DFT results

Formula; Symmetry; System; Method; Volume per atom [Å³ per atom]; measured
ordered Hf0.25Zr0.75O2; Pmm2, No. 25; -; MACE-MPA-0 (machine-learned potential); 22; -
Ag2Zn2In2Te3Se3; P1; -; r2SCAN meta-GGA; 29; -
AlNaSe2; R3m, No. 160; -; DFT-LDA; 20; AlNaSe2 (C2/c): volume 24.88 Å³/atom (diffraction)
AgCuAl6; P4/mmm; -; r2SCAN meta-GGA; 16; -
Ti6Al3C2N; Cm; -; MACE-MPA-0 (machine-learned potential); 14; -
KSi; P3m1, No. 156; -; vdW-DF-cx; 33; KSi (P-43n): volume 31.40 Å³/atom (293 K, diffraction)
GeS2; I-42d, No. 122; -2.4% uniaxial strain along [110]; DFT (PBEsol); 23; unstrained GeS2 (I-42d): volume 22.88 Å³/atom (diffraction)
ScInNa2S4; P-3m1, No. 164; -; LAK; 21; -
TiTaC; Pmmn, No. 59; -; DFT (PBEsol); 13; -
Bi2TiHf3P2; P3m1, No. 156; -; DFT (PBEsol); 20; -
rock-salt MgO; -; +0.5% uniaxial strain along [111]; HSE06 hybrid DFT; 9; unstrained MgO (Fm-3m): volume 9.33 Å³/atom (298 K, diffraction)
Hf3Al2B4; R32; -0.8% uniaxial strain along [1-100]; DFT (PBEsol); 12; -
Lu2LaCs3S6; Cm, No. 8; -; r2SCAN meta-GGA; 30; -
Pb4SSe2Te; R3m, No. 160; at 6 GPa; DFT (PBEsol); 26; -
Mg2SiO4; I-42d, No. 122; -; r²SCAN+D3(BJ)-ATM; 11; Mg2SiO4 (Pnma): volume 10.37 Å³/atom (295 K, diffraction)
AlCuRu2; P4mm, No. 99; -; DFT-LDA; 13; -
ordered Cd0.5Hg0.5S; Pmc2_1, No. 26; -; SCAN+rVV10; 25; -
CrB-type YSi; -; -; SevenNet-0 (machine-learned potential); 22; -
Pd3Sc2Mg; P4/mmm, No. 123; at 10 GPa; MS-PBEl; 16; -
CuPtAg; P4/nmm, No. 129; -; MACE-MPA-0 (machine-learned potential); 15; -
ZnCdSSe; P3m1, No. 156; -0.8% biaxial strain in the (0001) plane; r2SCAN meta-GGA; 24; -
HgTe; F-43m; at 2 GPa; DFT (PBEsol); 33; HgTe (F-43m) at ambient pressure: volume 33.70 Å³/atom (diffraction)
KRb2CsH4; Cmmm, No. 65; -; DFT-LDA; 23; -
SnPb2F8; C2/m, No. 12; -; r2SCAN meta-GGA; 17; -